tetragonal SrSnO3 [I4/mcm] by PBE => V/N 13.7 Å^3/atom [expt.: SrSnO3 (Pnma): volume 13.13 Å³/atom (diffraction)]
YAl$_{2}$Ge$_{2}$ [P-3m1] by PBEsol => V/N 20.4 Å^3/atom [expt.: volume 20.52 Å³/atom (diffraction)]
K$_{2}$AgAuO$_{4}$ [P-1] by PBEsol => V/N 15.5 Å^3/atom
YScGaAl$_{3}$N$_{6}$ [C2] by r²SCAN+rVV10 => V/N 10.0 Å^3/atom
GaAuS3 [Cc] by PBEsol => V/N 20.8 Å^3/atom
PbAs$_{2}$O$_{6}$ [P-31m] by PBE => V/N 13.2 Å^3/atom
Al$_{3}$InGa$_{2}$As$_{6}$ [P1] by PET-OMat-S (machine-learned potential) => V/N 24.5 Å^3/atom
GeSSe [P3m1] by PET-OMat-S+D3(BJ) (machine-learned potential) => V/N 21.3 Å^3/atom